Simulation summary

Compound; Space group; Case; Functional; Remark; Result; measured
WBiBr; P-6m2; -; PBE; -; DOS within ~0.2 eV of E_F 0.837 states/eV per atom; -
ordered W₀.₅Mo₀.₅S₂; -; nanosheet, +1% uniaxial strain along the shortest lattice vector; AM05; -; electron affinity (EA) 3.99 eV; -
NbTi₃O₈; C2/m; under biaxial strain of +1.2% in the (001) plane; PBEsol; -; atomic volume 10.8 Å^3/atom; -
Ba₂SnTiO₆; P4/mmm; [100] axis strained uniaxially by +3%; PBE; -; atomic volume 14.1 Å^3/atom; -
CuAu-ordered In₀.₅Ga₀.₅P; -; -; PBEsol+D3(BJ); -; atomic volume 22.3 Å^3/atom; -
Ti₃Hg; Pm-3n; keeping the Ti₃Ir lattice; PBE; -; DOS within ~0.2 eV of E_F 0.760 states/eV per atom; -
Ge3N4; I-43d; -; RPBE; doubtful: it includes the strain energy of another functional's geometry; enthalpy of formation 0.20 eV per atom; Ge3N4 (phase not stated): formation enthalpy = -61.9 kJ/mol (298 K)
AlCNi₃; Pm-3m; -; PBE; without LO-TO splitting; maximum zone-center phonon frequency (no LO-TO splitting) 633 cm^-1; -
CaCO₃; Pnma; under biaxial strain of +1% in the (010) plane; PBE; -; "distance from carbon to the furthest atom in its first coordination sphere 1.303 Å; (010) out-of-plane strain -0.711 %"; -
Sn5S7Se3; P3m1; P3m1 order with 30% unlike pairs; PET-MAD-S 1.6+D3(BJ) (machine-learned potential); -; atomic volume 23.8 Å^3/atom; -
ordered Mg₀.₅Zn₀.₅; P6₃/mmc; +2% biaxial strain in (0001), no Poisson relaxation; LDA; -; DOS within ~0.4 eV of E_F 0.321 states/eV per atom; -
ScBiSe₂Te; -; nanosheet; r2SCAN; doubtful; E_vac − E_VBM 6.56 eV; -
beta-GaN; -; under biaxial strain of +2.4% in the (001) plane; PBE+D3(BJ)-ATM; -; "strain energy E_s 9.850 meV atom⁻¹; mean in-plane stress (negative in compression) 5.547 GPa"; -
TaW7; C2/m; -1.5% biaxial strain in the (001) plane; PBE; -; "DOS within ~0.2 eV of E_F 0.387 states/eV per atom; strain energy E_s 11.60 meV atom⁻¹; mean in-plane stress (negative in compression) -7.616 GPa"; -
YHfFe₄; F-43m; -; PET-OMat-S (machine-learned potential); -; "Hill shear modulus 52.12 GPa; Hill-averaged Young's modulus 131.2 GPa; elastic tensor component C11 151.3 GPa; elastic tensor component C12 60.32 GPa; elastic tensor component C44 57.08 GPa"; -
SnGe₂O₆; C222; -; LDA; -; enthalpy of formation -1.73 eV per atom; -
TaPt₃; Pm-3m; -; LDA; -; lowest zone-centre optic mode frequency (negative when imaginary) 106.3 cm^-1; -
ZrSnS₃Se; P3m1; under biaxial strain of +1.5% in the (0001) plane; r²SCAN+D3(BJ); -; "unit-cell edge length a 3.751 Å; lattice constant c 11.90 Å; volumetric mass density 4.411 g/cm3; average nearest-neighbor distance 2.601 Å; shortest Sn–neighbor distance in the first coordination shell 2.594 Å; distance from tin to the furthest atom in its first coordination sphere 2.595 Å"; -
zinc-blende CdTe; F-43m; +2.4% uniaxial strain along [001]; AM05; -; atomic volume 34.8 Å^3/atom; unstrained CdTe (F-43m): volume = 34.01 Å³/atom (diffraction)
ordered AlSb₀.₅As₀.₅; P-4m2; -; HSE06@PBE; -; computed band gap E_g 1.31 eV; -
ZrPtSe₄; P2/m; pressure: 2 GPa; rev-vdW-DF2; doubtful: the gap is so narrow that the bands may be crossed or inverted; computed lowest direct band-gap energy E_dir 0.400 eV; -
WHf3Se2Te6; P3m1; -; HSE06; -; computed band gap E_g 0.00 eV; -
TaTi₂VO₈; Pmmm; -; r2SCAN; -; atomic volume 10.8 Å^3/atom; -
ZnGeN₂; R-3m; under biaxial strain of +1.5% in the (10-10) plane; LDA; -; computed lowest direct band-gap energy E_dir 0.651 eV; unstrained ZnGeN2 (beta-NaFeO2-type orthorhombic, Pna21): band gap = 3.4 eV (powder, UV-vis diffuse reflectance)
zinc-blende HfC; -; -; PBE; -; "Hill shear modulus 30.77 GPa; Hill-averaged Young's modulus 86.72 GPa; elastic tensor component C11 173.9 GPa; elastic tensor component C12 151.7 GPa; elastic tensor component C44 59.04 GPa"; "HfC (NaCl type, Fm-3m): shear modulus = 182 GPa (298 K, sample density 11.94 g/cm3, not fully dense); HfC (rock salt, Fm-3m): Young's modulus = 424 GPa"
ordered Ga₀.₅Al₀.₅P; P-4m2; [100] axis strained uniaxially by -1.5%; PBEsol; -; "lattice constant c 5.490 Å; volumetric mass density 3.272 g/cm3; average nearest-neighbor distance 2.351 Å; shortest P–neighbor distance in the first coordination shell 2.349 Å; distance from phosphorus to the furthest atom in its first coordination sphere 2.363 Å; mean lateral strain ε_lat 0.374 %"; -
Zr₃N₄; I-43d; -; MACE-MPA-0 (machine-learned potential); -; enthalpy of formation -1.31 eV per atom; -
ordered PbHf₀.₅Zr₀.₅O₃; P4/mmm; -; rSCAN; -; computed lowest direct band-gap energy E_dir 2.887 eV; -
Zr₄CN₃; Pm-3m; -4.5% biaxial strain in (001), no Poisson relaxation; PBEsol; -; "average nearest-neighbor distance 2.189 Å; shortest N–neighbor distance in the first coordination shell 2.189 Å; distance from nitrogen to the furthest atom in its first coordination sphere 2.292 Å"; -
PbCdSeTe; R3m; -; r2SCAN; -; computed lowest direct band-gap energy E_dir 1.187 eV; -
RbCuAlN2; P-4m2; -; MACE-MPA-0 (machine-learned potential); -; atomic volume 16.9 Å^3/atom; -
TaNbCN; P3m1; under biaxial strain of -3.6% in the (10-10) plane; PBEsol; -; "DOS within ~0.2 eV of E_F 0.564 states/eV per atom; ⟨v_F⟩ 4.231 10⁵ m/s; strain energy E_s 21.12 meV atom⁻¹; mean in-plane stress (negative in compression) -6.415 GPa"; -